DFT results

[RPBE] beta-CuCl, uniaxial strain ∥ [1-100]: +1.6%, transverse dimensions constant: hole eff. mass (directional harmonic avg.) = 1.073 mₑ, strain-induced change in total energy = 0.537 meV per atom, uniaxial normal stress (compression negative) = 0.799 GPa; vs observed: unstrained CuCl (F-43m): hole mass 2 m_e (experimental value from a literature table)
[GGA-PBEsol] cubic Ti4Co7Si6 [Im-3m]: cell volume per atom = 12 Å³/atom
[GGA-PBEsol] double perovskite Ca2TiSiO6: hole eff. mass (directional harmonic avg.) = 1.030 mₑ
[r²SCAN] monoclinic Sr4CuCoN4 [C2/m], biaxial ε_∥ = +0.5%, (001) plane: unit cell dimension a = 13.18 Å, lattice constant b = 3.853 Å, unit-cell edge length c = 7.587 Å, density ρ = 4.786 g/cm3, average distance from each atom to its closest neighbor = 2.090 Å, minimum first-shell coordination distance d_min of Co = 1.670 Å
[GGA-PBE] SrCaHfAlO6 [F-43m], -3% biaxial strain in the (001) plane: cell volume per atom = 12 Å³/atom
[rev-vdW-DF2] HfZr2TaSe8 [C2/m]: cell volume per atom = 25 Å³/atom
[GGA-PBEsol] orthorhombic CoPtNi [Imm2], uniaxially strained by +0.75% along [100]: unit cell dimension a = 2.641 Å, lattice constant b = 3.559 Å, unit-cell edge length c = 7.751 Å, density ρ = 14.25 g/cm3, average distance from each atom to its closest neighbor = 2.531 Å, minimum first-shell coordination distance d_min of Ni = 2.528 Å
[r2SCAN+rVV10] cubic ThFe2 [Fd-3m]: magnetic moment per atom = 1.2 Bohr magnetons per atom